Calculated properties

Crystal, Symmetry, System, Theory, Computed band-gap energy [eV], measured
ordered Mg₀.₅Zn₀.₅O, #8, -, HSE06@PBE, 3.89, "Mg0.5Zn0.5O (alloy, P63mc): band gap 4.5 eV (film)"
FeH₆MgPb, #216, at 4 GPa, PBE, 0.56, -
B₄Ga₃InO₁₂, #155, -, HSE06@PBE, 4.08, -
IrO₆W, #123, -1.2% uniaxial strain along [001], PBEsol, 0.00, -
GeNi₂Si₃Ti₂, #6, -, PBEsol, 0.00, -
AlBi₂O₆Sc, #123, -, HSE06, 1.84, -
BaHgO2, P3121, -, PBE, 2.50, -
WTiP2Cl2, P-6m2, on the lattice of WCrP2Cl2, r2SCAN, 0.00, -
cubic Na₃Sb, #225, -, GW (G0W0 from PBE), 1.12, "Na3Sb (hexagonal, P63/mmc): band gap 1.1 eV (n-type photocathode)"
Cl₆Cs₄Zn, #229, at 1.5 GPa, PBE0@PBE, 6.18, -
C₂HfSi, #160, -, GW (G0W0 from PBE), 1.62, -
Ag₆Mo, #225, -1.5% uniaxial strain along [111], PBEsol, 0.00, -